| Formula | Symmetry | Case | measured | Theory | Calculated band gap E<sub>g</sub> [eV] |
|---|---|---|---|---|---|
| Pd3Cu2Ag | P-3m1 | - | - | HISS | 0.00 |
| Si<sub>4</sub>C<sub>3</sub>Ge | P-43m | at p = 1.5 GPa | - | LAK | 0.00 |
| MgCd<sub>2</sub>Zn<sub>2</sub>S<sub>5</sub> | Imm2 | (001) biaxial strain, ε<sub>∥</sub> = +1%, ε<sub>⊥</sub> = 0 | - | HSE06 | 2.70 |
| HfIn<sub>3</sub>N<sub>4</sub> | Pm-3m | biaxially strained by +1.6% in the (110) plane | - | HSE06 | 0.00 |
| ZnAu | R-3m | 4/4 SL | ZnAu (CsCl type, Pm-3m): band gap = 0 eV (a metal, no gap) | HSE06 | 0.00 |
| MgAuCuSn | F-43m | - | - | HSE06 | 0.00 |
| Sc<sub>3</sub>AuO<sub>6</sub> | P-1 | - | - | DD-RSH-CAM | 4.60 |
| Ge<sub>4</sub>Si<sub>3</sub>C | Pm | biaxially strained by -2.4% in the (100) plane | - | HSE12 | 0.00 |
| Rb2LaBiSe4 | P2/m | - | - | evGW0@r2SCAN | 2.80 |
| Cu<sub>4</sub>Cd<sub>2</sub>SiGeS<sub>8</sub> | Pm | - | - | PBEsol | 0.70 |
| HgSnSe | Cmme | at p = 4.5 GPa | - | HSE06 | 0.00 |
| GaAl3N4 | R3m | - | Al0.75Ga0.25N (alloy, wurtzite, P63mc): band gap = 5.25 eV (film, 300 K, deep-UV photoluminescence) | GW (G0W0@HSE06) | 4.52 |